| Formula | Symmetry | System | Theory | Calculated electronic band gap [eV] | experiment |
|---|---|---|---|---|---|
| NaSbO2 | C2/c, No. 15 | - | r2SCAN | 1.80 | - |
| MgZnO2 | R-3m, No. 166 | (10-10) face, 5.2 Å thin film | HSE06@PBE | 2.27 | MgZnO2 (alloy, P63mc): band gap 4.5 eV (film) |
| Li2Ag2Cl3Br | R3m, No. 160 | (11-20) face, 9.5 Å thin film | HSE06+D3(BJ) | 3.76 | - |
| hexagonal LiO | P63/mmc | - | HSE06@PBE | 4.22 | optical gap 3.0 eV (powder, 295 K, UV/Vis diffuse reflectance) |